Computed values

Measurements on ZrS (P4/nmm) find a volume of 19.88 Å³/atom (diffraction). ZrS (zirconium monosulfide) (space group P6$_3$mc, hexagonal) was studied in GFN1-xTB (tight binding), where its mean atomic volume equals 24 Å^3/atom.
MoCo$_2$Ni (space group P4/mmm, tetragonal) was studied in LDA, where its mean atomic volume equals 11 Å^3/atom.
HfZrPtTe$_6$ (space group Cm, monoclinic) was studied in rVV10, where its Hill shear modulus equals 16.13 GPa, its E$_{Hill}$ equals 41.18 GPa and its Voigt-Reuss-Hill Poisson ratio ν$_{VRH}$ equals 0.276.
YRu$_{12}$B$_6$ (space group R$\bar{3}$m, rhombohedral) was studied in r2SCAN, where its calculated electronic band gap equals 0.0 eV.
Within r2SCAN, UFe2In (space group Fm-3m) (remark: doubtful) is found to have a net magnetic moment μ of 0.6 μ_B/atom.
Sn$_2$TiPbO$_6$ (space group P4mm, tetragonal) was studied in RS-DDH, where its calculated direct gap E$_g$,dir equals 3.307 eV.
Within HSE06, Bi$_2$MoO$_6$ (space group Aea2, orthorhombic) is found to have a calculated direct gap E$_g$,dir of 3.057 eV.
Within r2SCAN+D4, GaAl$_2$C (space group P6$_3$/mmc, hexagonal) is found to have a near-Fermi-level density of states (DOS, window half-width ≈ 0.2 eV) of 0.179 states/eV per atom.
Co$_3$AlNi$_4$ (space group P2/m, monoclinic) (with the lattice vectors of Co$_3$CuNi$_4$) was studied in r2SCAN, where its near-Fermi-level density of states (DOS, window half-width ≈ 0.2 eV) equals 0.890 states/eV per atom, its spin polarisation near the Fermi level equals -63.72 % and its largest local spin magnetic moment μ$_{spin}$ equals 1.816 Bohr magnetons.
Within HISS, CaMnRuSi2 (space group I-4m2) (spins up-up-down) is found to have a net magnetic moment μ of 0.2 μ_B/atom.
Within GW (G0W0 from LDA), rhombohedral KNbO3 (space group R3m) (-2% biaxial strain in the (10-10) plane) is found to have a calculated electronic band gap of 3.1 eV.
TaFe (space group Pm$\bar{3}$m, cubic) (UUDD spin arrangement) was studied in LDA, where its net magnetic moment μ equals 0.0 μ_B/atom.
ScHf$_2$Cr$_9$ (space group R$\bar{3}$m, rhombohedral) was studied in MACE-MPA-0 (machine-learned potential), where its K$_0$ equals 196 GPa.
Within r2SCAN, Fe$_5$WSi$_4$ (space group P4/mmm, tetragonal) is found to have a mean atomic volume of 11 Å^3/atom.
Within MS2, MgVN$_2$ (space group P6$_3$/mmc, hexagonal) (with the lattice vectors of MgMoN$_2$) is found to have a calculated electronic band gap of 0.0 eV.
V5Ru3 (space group P4/mmm) (+2.25% biaxial strain in the (001) plane, other dimensions held) was studied in rev-vdW-DF2, where its near-Fermi-level density of states (DOS, window half-width ≈ 0.2 eV) equals 1.177 states/eV per atom.
SrHfN$_2$O$_8$ (space group P$\bar{3}$, trigonal) was studied in r2SCAN, where its directionally averaged hole effective mass (harmonic mean) equals 1.725 m_0.
Within BEEF-vdW, CaMg$_5$ZnCu (space group C2/c, monoclinic) is found to have a near-Fermi-level density of states (DOS, window half-width ≈ 0.4 eV) of 0.464 states/eV per atom.
C14H14F2N2OZn (space group P-1) was studied in LDA (remark: doubtful), where its directionally averaged hole effective mass (harmonic mean) equals 1.899 m_0.
Within PBEsol, Sr$_4$Pd$_2$Au (space group R$\bar{3}$m, rhombohedral) is found to have an enthalpy of formation of -0.5 eV per atom.
Within PBEsol, MgZrPd (space group P$\bar{6}$2m, hexagonal) is found to have a single-crystal elastic constant C33 of 113.2 GPa, a single-crystal elastic constant C44 of 48.51 GPa, a Voigt-Reuss-Hill Poisson ratio ν$_{VRH}$ of 0.386, a v$_L$ (polycrystal) of 4.687 km/s, an isotropic aggregate V$_S$ of 2.021 km/s and a Debye temperature from elastic constants of 256.9 K.
Within HSE06, In$_2$Al$_4$AsPSb$_4$ (space group Cm, monoclinic) (+2.25% shear, axes [001] and [010]) is found to have a calculated electronic band gap of 0.3 eV.
PdAu$_3$Sb$_6$ (space group P3m1, trigonal) was studied in r2SCAN-L (remark: doubtful: it includes the strain energy of another functional's geometry), where its enthalpy of formation equals 0.0 eV per atom.
Within rSCAN, Ta (tantalum metal) (space group Fm$\bar{3}$m, cubic) is found to have a near-Fermi-level density of states (DOS, window half-width ≈ 0.2 eV) of 1.114 states/eV per atom and an average electron speed at the Fermi level of 5.842 10⁵ m/s.